Computed values

[GFN1-xTB (tight binding)] InGa4As5 (I-4): stiffness matrix element C44 = 34.00 GPa, ν (Hill average) = 0.304, empirically estimated Vickers hardness = 4.072 GPa
[DFT (PBEsol)] In6P3BiSb2 (Cm, No. 8): theoretical band gap = 0.00 eV
[r²SCAN+D3(BJ)] SbPO4 (P2_1/m, No. 11): reciprocal of the direction-averaged inverse hole effective mass = 0.919 m₀
[MACE-MPA-0 (machine-learned potential)] Zr2PtNiSn2 (R3m, No. 160): compression modulus = 134 GPa
[PET-OMat-S (machine-learned potential)] Ga2Al2BiAs3 (Fmm2, No. 42): modulus of rigidity (Hill average) = 34.42 GPa, VRH Young's modulus = 84.92 GPa, ω_max(Γ) of the simulation cell = 339.9 cm-1, mixing energy relative to GaAlBi2 and GaAlAs2 in the P-4m2 structure = 32.95 meV atom⁻¹
[HSE06 hybrid DFT] Cs2FI (P4/mbm), (100) surface, 13.1 Å film: ionization energy = 4.09 eV
[PET-MAD-S 1.6 (machine-learned potential)] InGaS3 (001) (C2/m, No. 12), 14.0 Å thick: specific surface energy = 0.81 J/m²
[DFT (PBE)] silver subfluoride (Ag2F) (P-3m1), (11-20) surface, 7.6 Å film: theoretical band gap = 0.00 eV; vs experiment: bulk Ag2F (hexagonal, P-3m1): band gap = 0 eV (a metal, no gap)
[DFT (PBE)] TiNbO4 (I-4m2, No. 119): V/N = 12.6 Å³/atom
[HSE06@PBE] HfZrGe2O8 (C2), neutral Hf-on-Ge antisite (site 2 of 2), 24-atom cell: theoretical largest gap near EF = 6.224 eV, theoretical gap between the highest occupied and lowest unoccupied levels = 6.224 eV
[DFT-LDA] Ru3Pt (Imm2, No. 44): electronic density of states near the Fermi level (within about 0.2 eV) = 1.092 states/eV per atom, average vF = 3.850 10⁵ m/s
[vdW-DF-cx] LiLaSb2 (100) (P4/nmm, No. 129), 8.7 Å thick: vacuum work function = 3.78 eV
[TPSS] ScNi3 (Pm-3m, No. 221), Co_Ni, 16.7% Co-doped: electronic density of states near the Fermi level (within about 0.4 eV) = 0.861 states/eV per atom, degree of spin polarisation around EF = -48.75 %, net spin magnetic moment per cell = 2.109 μ_B, highest spin moment of any atom = 1.105 μ_B
[DFT (PBEsol)] Zn2AsBr (P2, No. 3): theoretical band gap = 0.35 eV
[r2SCAN meta-GGA] ZnSiSb2 (R3m), neutral F interstitial, 28-atom cell: electronic density of states near the Fermi level (within about 0.4 eV) = 0.175 states/eV per atom
[PW91] Sc2CSe (R3m, No. 160), neutral V_Sc (7-fold site), relative to the pure elements, supercell of 28 atoms (remark: doubtful: it includes the strain energy of another functional's geometry): formation energy = 5.08 eV
[DFT (PBEsol)] MgC2 (001) (I4/mmm, No. 139), 5.6 Å thick (remark: doubtful: it includes the strain energy of another functional's geometry): specific surface energy = 1.20 J/m²
[rSCAN] Mg2Ge, (111) film, about 11 Å thick, with Be for the outermost Mg: electron affinity (EA) = 4.54 eV
[PET-OMat-S (machine-learned potential)] MnFeCo6 (Pmm2, No. 25), Ni_Co (site 5 of 6), 1 out of 24: substitution energy = -0.01 eV
[DFT (PBE)] CsLiCl2 (P4/nmm, No. 129): E_form = -1.94 eV/atom
[DFT-LDA] NaBi, slab model of the (110) surface, approximately 12 Å thick, {100} in cubic notation, with silver replacing the outermost sodium (remark: doubtful): electronic density of states near the Fermi level (within about 0.2 eV) = 0.567 states/eV per atom
[DFT (PBEsol)] rutile-type IrO2: V/N = 10.5 Å³/atom; vs experiment: volume = 10.68 Å³/atom (diffraction)
[PBEsol+D3(BJ)] Ga2NAs (11-20) (P3m1, No. 156), 5.4 Å thick (remark: doubtful: it includes the strain energy of another functional's geometry): specific surface energy = 0.78 J/m²
[DFT (PBE)] CoNiB2 (100) (P2_1/m, No. 11), 3.7 Å thick: electronic density of states near the Fermi level (within about 0.2 eV) = 0.874 states/eV per atom
[revPBE] Si5GeN8 (Pm, No. 6): theoretical largest gap near EF = 3.855 eV, theoretical gap between the highest occupied and lowest unoccupied levels = 3.855 eV
[r2SCAN meta-GGA] Ge2BiSbTe5 (Cm, No. 8) (remark: doubtful: the gap is so narrow that the bands may be inverted): reciprocal of the direction-averaged inverse hole effective mass = 0.087 m₀
[DFT-LDA] La2Si3O9 (P6_3/m, No. 176), neutral V_La, 28-site supercell: theoretical largest gap near EF = 4.440 eV, theoretical gap between the highest occupied and lowest unoccupied levels = 0.000 eV
[DFT (PBE)] Lu2TaNbO8 (P2, No. 3), F_O (site 2 of 4), 1 out of 16: net spin magnetic moment per cell = 1 μ_B
[DFT (PBE)] TaRu3 (Pm-3m, No. 221), neutral V_Ru, 32-site supercell: mean radial shift ⟨Δr⟩ of the defect's first neighbours (negative if inward) = -0.018 Å, maximum atomic displacement in the host lattice = 0.032 Å
[DFT (PBE)] Al5P4As (Cm, No. 8), neutral V_Al (next to 1 As and 3 P), relative to the pure elements, supercell of 30 atoms (remark: doubtful: it includes the strain energy of another functional's geometry): formation energy = 4.82 eV
[DFT-LDA] Au3Cu2BiIn2Sn (P3m1, No. 156): E_form = 0.08 eV/atom
[MACE-MPA-0 (machine-learned potential)] HfMoCo4 (F-43m, No. 216), neutral V_Co, relative to the pure elements, supercell of 24 atoms: formation energy = 1.71 eV